- Ga₃Pt₂Sc₃ in P-62m, (10-10) surface plane, slab thickness = 6.1 Å: DFT-HSE06 (remark: doubtful: it includes the strain energy of another functional's geometry) surface energy 1.67 J/m²
- SnSSe in P3m1: HSE06+D3(BJ) calculated widest gap near the Fermi level 1.202 eV, calculated gap between filled and empty levels 1.202 eV [experiment: SnSSe (alloy, P-3m1): band gap = 1.59 eV (nanostructure, diffuse reflectance)]
- PtCdSi in Pnma: WC calculated band gap 0.00 eV
- Au₄RhSc₅ in P4/mmm, (110) surface plane, slab thickness = 4.7 Å: DFT-HSE06 (remark: doubtful: it includes the strain energy of another functional's geometry) surface energy 1.22 J/m²
- AgPt₃ in P-6m2, neutral V_Pt (next to 3 Ag and 9 Pt), 36-site supercell, μ_Pt at the Pt-rich limit: N12 (remark: doubtful: it includes the strain energy of another functional's geometry) defect formation energy 1.75 eV
- Hg₄CdS₂Se₃ in I-4m2: SevenNet-l3i5+D3(BJ) (machine-learned potential) volume 28.0 Å³ per atom
- MoSc₂O₆ in P4₂/mnm, (001) surface plane, slab thickness = 13.9 Å: r²SCAN+D3(BJ)-ATM electron affinity 2.51 eV
- Nb₄Ta₂C₃ in Cm, neutral V_Nb (site 1 of 4), 27-site supercell, all Δμ = 0 relative to the elemental phases: r²SCAN+SOC (remark: doubtful: it includes the strain energy of another functional's geometry) defect formation energy 4.95 eV
- ReSrBa₂O₆ in C2/m, (010) surface plane, slab thickness = 11.9 Å: DFT-PBEsol density of states within about 0.2 eV of the Fermi level 0.566 states/eV per atom
- Al₄Ni₂CoTi in P4/mmm, Hf_Ti, 1-in-4 replacement: MS0 density of states within about 0.4 eV of the Fermi level 0.515 states/eV per atom
- Cr2TeO6 in P42/mnm, (001) surface, 4.6 Å film: DFT-HSE06 mean distance to the nearest neighbour 1.888 Å, distance between the film's outermost nuclei 2.842 Å, shortest distance between two atoms 1.849 Å
- BaTa2O6 in C2/m, (110) surface, 14.3 Å film: r²SCAN+D3(BJ)-ATM surface energy 0.82 J/m²
- BiNa₂KBr₆ in R3, Li_Na (site 2 of 2), 1-in-6 replacement: vdW-DF-C09 (remark: doubtful: it includes the strain energy of another functional's geometry) substitution energy 0.13 eV
- SnCdKCs in Amm2, neutral V_K, periodic cell with 32 atoms: DFT-r2SCAN mean outward shift of the defect site's first shell of neighbours -0.018 Å, largest shift of a host atom 0.885 Å
- Cu2Ag3Al4 in Fmm2: DFT-r2SCAN volume 15.0 Å³ per atom
- CrTa₄ in I4/m: SCAN+rVV10 density of states within about 0.2 eV of the Fermi level 1.088 states/eV per atom
- GeBiSbTe₄ in P2₁/m: rev-vdW-DF2 hole mass (harmonic mean over directions) 0.073 m_e, energy of mixing from GeBi2Te4 and GeSb2Te4 in the R-3m structure 0.503 meV/atom
- Fe11Si5 in Pm-3m: PBEsol+DMFT largest lasting moment of a d shell in the paramagnet 2.350 μB, largest instantaneous moment of a d shell 2.612 μB
- Mg5HfAg4 in P4/mmm, (110) surface, 8.9 Å film: DFT-HSE06 density of states within about 0.2 eV of the Fermi level 0.448 states/eV per atom
- Zr3PtPd2Al3 in P31m, Au substituting for Pd, 1 in 6: SG4 density of states within about 0.4 eV of the Fermi level 0.645 states/eV per atom
- Nb2CSb in R-3m, (11-20) surface, 11.4 Å film: DFT-r2SCAN mean distance to the nearest neighbour 2.361 Å, distance between the film's outermost nuclei 10.41 Å, shortest distance between two atoms 2.119 Å
- anticotunnite lithium oxide, (001) surface plane, slab thickness = 8.7 Å: DFT-HSE06 surface energy 0.61 J/m²
- VMo₂Se₅Te in Cm: DFT-r2SCAN net moment 0.10 μB per atom
- PdHfSi in P2₁/m, (010) surface plane, slab thickness = 7.8 Å: r²SCAN+D3(BJ) (remark: doubtful: it includes the strain energy of another functional's geometry) surface energy 2.71 J/m²
- calcium ruthenium trioxide in P6₃22: AM05 density of states within about 0.4 eV of the Fermi level 0.575 states/eV per atom
- Pt₆Cr₂B in Fm-3m: DFT-r2SCAN bulk modulus 223 GPa
- Ga4Al2N5P in Cm: DFT (LDA) calculated gap between filled and empty levels 0.000 eV
- Ga2Al3PAs4 in R3m: DFT-r2SCAN hole mass (harmonic mean over directions) 0.239 m_e
- tin sesquiselenide in R-3c, (0001) surface plane, slab thickness = 13.0 Å: vdW-DF-cx (remark: doubtful: it includes the strain energy of another functional's geometry) surface energy 0.24 J/m²
- AlMn₆V₅ in Immm: DFT (LDA) (remark: doubtful) density of states within about 0.4 eV of the Fermi level 0.696 states/eV per atom, spin polarisation near the Fermi level -37.86 %, largest spin moment on one atom 0.957 μB
- GaAlAsSb in P-4m2, neutral Sb-on-Al antisite (next to 4 As), 32-atom cell, from the pure elements: DFT (LDA) (remark: doubtful: it includes the strain energy of another functional's geometry) defect formation energy 2.10 eV
- SbAs3Se6 in Pmc21: r²SCAN+rVV10 calculated band gap 0.62 eV